Simulation summary

In the lab, NdBr3 (Cmcm) shows a formation enthalpy of -873.4 kJ/mol (powder, 298.15 K, solution calorimetry in HCl).
Q: What does r²SCAN+rVV10 give for NdBr3 [R-3]?
A: The ΔHf is -2.10 eV atom⁻¹.

Q: What does r²SCAN+rVV10 give for KCu2NbS4 [P2]?
A: The ΔHf is -0.96 eV atom⁻¹.

Task: estimate the anisotropic Eliashberg theory in PBEsol result for PdAg2H2 [P-3m1].
Answer: superconducting critical temperature Tc (anisotropic Migdal–Eliashberg) 2.1 K

Task: estimate the hybrid DFT (HSE06) result for Sr3Co(CN)3 [P6_3/m].
Answer: calculated bandgap 1.69 eV

Q: What does r²SCAN+rVV10 give for Na2As2SeS3 [P1]?
A: The density is 3.27 g/cm3, the signed distance to the hull of all other phases (positive above) is 0 meV/atom and the cohesive energy is 3.25 eV atom⁻¹.

Task: estimate the r²SCAN+rVV10 result for wurtzite MgTe [P63mc].
Answer: highest piezoelectric coupling k² for thickness-longitudinal vibration 1.7 %, d33,max 7.3 pC/N, maximum longitudinal piezoelectric stress coefficient 0.26 C m⁻², maximum effective transverse piezoelectric coefficient e31,f 0.24 C m⁻², piezoelectric voltage coefficient g33 along the direction of its maximum 105.9 mV m/N and maximum energy harvesting figure of merit e31,f²/ε 0.9 GPa

Task: estimate the DFT (r2SCAN) result for Ba2PdBi4 [Amm2].
Answer: net spin moment 0.00 μB/atom

Task: estimate the r²SCAN, from the optical spectrum result for ZrVP [I4/mmm].
Answer: free-carrier plasma frequency ωp 3.29 eV

Q: What does DFT (r2SCAN) give for AlTaO4 [Cmmm]?
A: The static k value is 43.3.

Q: What does DFT (r2SCAN) give for the (210) surface plane of Sn8P7S [Fm-3m]?
A: The E_surf is 0.52 J m-2.

Q: What does optB86b-vdW give for TaO2I [Cmcm]?
A: The volume is 19.2 Å³ per atom.

Task: estimate the DFT (r2SCAN) result for Y2BiTh2O6 [I4/mmm].
Answer: lowest of the three principal plasma energies 0.01 eV, solar absorptance αs (flat surface) 61 % and luminous transmittance in daylight (200 nm film) 55 %